First-principles data

Task: estimate the r2SCAN+D3(BJ)+SOC result for Ag<sub>3</sub>ScCa<sub>2</sub> in #123.
Answer: DOS near E<sub>F</sub> (about ±0.2 eV) 0.687 states/eV per atom

Q: What does HSE06 give for Ni<sub>2</sub>ZrP<sub>2</sub> in #139 (+0.5% isotropic strain within the (100) plane)?
A: The softest optical mode frequency at q = 0 (negative if unstable) is 149.0 cm-1.

Task: estimate the HSE06 result for VAgBaLiSe<sub>4</sub> in #82.
Answer: magnetic moment 0.12 Bohr magnetons per atom

Q: What does r2SCAN give for gamma′-Co<sub>4</sub>N (-1.5% isotropic strain within the (111) plane)?
A: The length of lattice vector a is 3.691 Å, the density ρ is 8.252 g/cc, the average nearest-neighbour interatomic distance is 1.992 Å, the min. Co–1NN distance is 1.846 Å, the longest Co–neighbour distance in the first coordination sphere is 2.640 Å and the (111) out-of-plane strain is 1.910 %.
Experiment gives unstrained Co4N (Pm-3m) a = 3.738 Å.

Q: What does PBEsol give for RhSrP in #194?
A: The bulk modulus K is 93 GPa.

Q: What does r2SCAN give for Pb<sub>2</sub>Y<sub>5</sub>O<sub>12</sub> in #12 (lattice parameters set to Y<sub>5</sub>Ge<sub>2</sub>O<sub>12</sub> values) (remark: without LO-TO splitting)?
A: The ω<sub>max</sub>(Γ) is 740 cm-1.

Q: What does evGW0@r2SCAN give for CsYIn2I4Br2 in P1 (+2% uniaxial strain along [001])?
A: The calculated E<sub>g</sub> is 4.03 eV.

Task: estimate the PBEsol result for Sr2CdSb2 in Cmc21 (+1% uniaxial strain along [001]).
Answer: softest optical mode frequency at q = 0 (negative if unstable) 50.87 cm-1